Computed values

* WMoCo2Al4 [Pmm2], ε_biax = -0.5% in the (001) plane: PET-OMat-S (machine-learned potential) (remark: not the ground state) E_strained − E_unstrained 0.460 meV/atom, average in-plane normal stress (+ tensile, − compressive) -1.107 GPa
* Sb4Ga2Se6Te3, freestanding sheet, +4% equibiaxial in-plane strain: PET-OMat-S+D3(BJ) (machine-learned potential) mean in-plane stress (σ_xx + σ_yy)/2 (negative in compression) 2.084 N/m
* YScInN3 [C2/m]: PBE effective mass of electrons 0.39 mₑ
* CoCl2, freestanding sheet: PBE ionization potential 6.27 eV
* IrPt3Si4 [Pm]: SevenNet-l3i5 (machine-learned potential) (remark: without LO-TO splitting) ω_max(Γ) 383 cm^-1
* LiAu2 [P-3m1]: PET-OMat-S (machine-learned potential) isotropic shear modulus μ (Hill approximation) 17.29 GPa, isotropic Young's modulus in the Voigt–Reuss–Hill (VRH) scheme 48.71 GPa, elastic tensor component C11 140.2 GPa, elastic tensor component C12 103.6 GPa, elastic tensor component C13 54.00 GPa, elastic tensor component C33 116.5 GPa
* Ba2ZrSnO6 [P4/mmm]: r2SCAN calculated bandgap 4.25 eV; vs experiment: BaZr0.5Sn0.5O3 (alloy, Pm-3m): band gap = 4.2 eV (UV-vis diffuse reflectance at room temperature)
* Ba2BiTaO6 [Pmm2]: rev-vdW-DF2 mass density 7.152 g/cm^3, mean nearest-neighbor separation 2.137 angstrom, lattice constant a 4.074 angstrom, lattice parameter b 7.988 angstrom, cell length c 5.427 angstrom, Ba-site bond length averaged over the 6 nearest neighbours 2.804 angstrom
* TiMo3N4 [P-3m1]: MACE-MPA-0 (machine-learned potential) B_0 395 GPa
* Mg2PrCu9 [P6_3/mmc]: LDA largest local magnetic moment (spin contribution) 1.894 μB
* Na2MgZnAs2 [P-4m2], ε_biax = +1% in the (001) plane: HSE06@PBE calculated bandgap 1.28 eV
* KAs4O6I [P6/mmm], ε_biax = +1% in the (0001) plane: PBE orientationally averaged effective hole mass (harmonic average) 1.129 mₑ, E_strained − E_unstrained 1.855 meV/atom, average in-plane normal stress (+ tensile, − compressive) 1.601 GPa